Calculated properties

Crystal & Symmetry & Case & Method & Remark & Result & lab value \\
\hline
W2Mo2SeSTe6 & Pm & - & r²SCAN & - & calculated energy gap 0.72 eV & - \\
trigonal Bi$_2$AgSb$_2$ & P-3m1 & under 2 GPa pressure & DFT-LDA & - & D(E) averaged from about 0.2 eV below to about 0.2 eV above E$_F$ 0.467 states/eV per atom & - \\
monoclinic NiPt$_2$CoSi$_4$ & Pm & (010) in-plane biaxial strain of -3% & GGA-PBEsol & - & strain-induced change in total energy 16.43 meV atom⁻¹; mean in-plane stress (negative in compression) -7.042 GPa & - \\
Mg4Zn3O7 & C2/m & C2/m order with 52% unlike pairs & GGA-PBEsol & doubtful & orientationally averaged effective hole mass (harmonic average) 1.282 mₑ & - \\
monoclinic Al$_3$GaZn$_2$O$_8$ & Cm & (010) in-plane biaxial strain of -3% & MACE-MPA-0 (machine-learned potential) & - & atomic volume 10.1 Å³ per atom & - \\
CsAlSiO4 & Pna21 & - & SevenNet-l3i5 (machine-learned potential) & - & atomic volume 17.0 Å³ per atom & volume = 16.22 Å³/atom (diffraction) \\
rhombohedral AlGa$_2$In$_2$P$_5$ & R3m & - & GGA-PBEsol & - & lattice parameter a 3.972 Å; cell length c 48.80 Å; mass per unit volume 4.117 g/cm^3; average distance from each atom to its closest neighbor 2.391 Å & - \\
CoWP & Pnma & +1.2% biaxial strain in the (001) plane & GGA-PBE & - & first-shell Co bond distance (max.) 2.348 Å; strain component in the direction normal to (001) -0.946 % & - \\
hexagonal Mn$_2$Ti & P6$_3$/mmc & - & GGA-PBE & doubtful & magnetization M 0.26 μ_B/atom & - \\
rhombohedral Sb$_2$S$_3$ & R-3m & - & DFT-LDA & - & shear modulus (VRH average) 32.77 GPa; Young's modulus (Voigt–Reuss–Hill average) 80.74 GPa; stiffness matrix element C11 112.3 GPa; stiffness matrix element C12 31.24 GPa; stiffness matrix element C13 30.81 GPa; stiffness matrix element C33 60.52 GPa & - \\
Mn2RhGa & P4/mmm & - & PET-OMat-S (machine-learned potential) & - & bulk modulus B$_0$ 139 GPa & - \\
orthorhombic GeSi$_2$C$_2$Sn & Imm2 & under uniaxial strain of +0.5% in the [010] direction & optB88-vdW & - & D(E) averaged from about 0.2 eV below to about 0.2 eV above E$_F$ 0.263 states/eV per atom & - \\
rhombohedral GaAlO$_3$ & R3c & - & RPBE & - & calculated minimum vertical band gap 3.801 eV & GaAlO3 (alloy, R-3c): band gap = 6.45 eV (film, XPS energy-loss onset) \\
hexagonal PbTa$_3$S$_6$ & P6$_3$/mcm & - & MACE-MPA-0 (machine-learned potential) & without LO-TO splitting & highest-frequency Γ mode without LO–TO splitting 358 cm^-1 & - \\
tetragonal ZrHfO$_4$ & P-4m2 & (001) in-plane biaxial strain of -1.5% & DFT-LDA & - & strain-induced change in total energy 10.15 meV atom⁻¹; mean in-plane stress (negative in compression) -9.911 GPa & - \\
rhombohedral Ga$_7$P$_4$As$_2$Sb & R3m & under uniaxial strain of -1.5% in the [0001] direction & PET-OMAD-S+D3(BJ) (machine-learned potential) & - & strain-induced change in total energy 1.855 meV atom⁻¹; uniaxial stress (+ tensile, − compressive) -1.904 GPa & - \\
tetragonal InRbS$_2$ & I-42d & under 3 GPa pressure & HSE06@PBE & - & calculated minimum vertical band gap 2.837 eV & - \\
zinc-blende MgSe & F-43m & - & PBE0 & - & calculated energy gap 4.20 eV & band gap = 4.05 eV (zinc blende, 300 K) \\
monoclinic Sn$_4$Se$_5$S$_3$ & Cm & +2% (010) biaxial strain, out-of-plane dimension fixed & r²SCAN & - & strain-induced change in total energy 5.578 meV atom⁻¹; mean in-plane stress (negative in compression) 1.753 GPa & - \\
monoclinic V$_2$FeCuO$_7$ & C2 & +2.4% (010) biaxial strain, out-of-plane dimension fixed & GGA-PBEsol & - & calculated energy gap 0.00 eV & - \\
Fe3Al2B & P4332 & - & GGA-PBE & - & formation energy from the elements -0.24 eV atom⁻¹ & - \\
trigonal Pb$_2$SnSeTe$_2$ & P-3m1 & under uniaxial strain of +1.2% in the [11-20] direction & r²SCAN & - & atomic volume 32.3 Å³ per atom & - \\
GaSe & - & sheet & DFT-LDA & - & CBM effective mass 0.15 mₑ & - \\
hexagonal WSi$_2$ & P6$_2$22 & - & GGA-PBEsol & - & atomic volume 13.4 Å³ per atom & WSi2 (I4/mmm): volume = 13.48 Å³/atom (diffraction) \\